Within r2SCAN+U, NaFeTi3O8 in Cm is found to have a volume of 11 Å³/atom. Within DFT-r2SCAN, Ac<sub>2</sub>AgSn in Fm-3m is found to have a volume of 33 Å³/atom. MnZrV2O8 in C2/m was studied in r2SCAN+U, where its volume equals 13 Å³/atom. Within DFT-r2SCAN, GdPt<sub>5</sub> in P6/mmm is found to have a volume of 18 Å³/atom. AgMoF<sub>8</sub> in P4/n was studied in r2SCAN+U, where its volume equals 22 Å³/atom. Within DFT-r2SCAN, Cu<sub>3</sub>MgCoO<sub>6</sub> in C2 is found to have a volume of 10 Å³/atom. Within DFT-r2SCAN, Mn<sub>2</sub>TaN<sub>4</sub> in Fd-3m is found to have a volume of 11 Å³/atom. Within r2SCAN+U+rVV10, MnSbF<sub>8</sub> in C2/c is found to have a volume of 14 Å³/atom. Within r2SCAN+rVV10, BaSrNbMoO<sub>6</sub> in I-4 is found to have a volume of 13 Å³/atom. Within r2SCAN+D4, BiAsI4Cl2 in No. 2 is found to have a volume of 38 Å³/atom. zirconium silicon selenide in P4/nmm was studied in r2SCAN+rVV10, where its volume equals 19 Å³/atom. Measurements on ZrSiSe (P4/nmm) find a volume of 18.30 Å³/atom (diffraction). Zr3Te2S2Cl4 in P2 was studied in HSEsol, where its volume equals 29 Å³/atom. AlAsO3 in R-3 was studied in r2SCAN+D4, where its volume equals 12 Å³/atom. Rb<sub>3</sub>Zn<sub>2</sub>F<sub>7</sub> in R3m was studied in DFT-r2SCAN, where its volume equals 20 Å³/atom. Within DFT-r2SCAN, LuAgSn in F-43m is found to have a volume of 24 Å³/atom. sodium tetrachlorozincate in Fd-3m was studied in DFT-r2SCAN, where its volume equals 23 Å³/atom. rhombohedral holmium oxyfluoride was studied in DFT-r2SCAN, where its volume equals 13 Å³/atom. Within DFT-r2SCAN, Li3SbS4 in P-43n is found to have a volume of 22 Å³/atom. LiNi<sub>2</sub>N in P4/mbm was studied in DFT-r2SCAN, where its volume equals 13 Å³/atom. As<sub>3</sub>PS<sub>3</sub> in Pnma was studied in r2SCAN+D4, where its volume equals 26 Å³/atom. GeSi<sub>2</sub>O<sub>6</sub> in Cm was studied in DFT-r2SCAN, where its volume equals 19 Å³/atom. Within r2SCAN+rVV10, MoOCl in P2<sub>1</sub>/m is found to have a volume of 17 Å³/atom. Within DFT-r2SCAN, Mg2Ni4GaBi in P4/mmm is found to have a volume of 14 Å³/atom. thallium(I) tungstate in I4/mmm was studied in DFT-HSE06, where its volume equals 17 Å³/atom.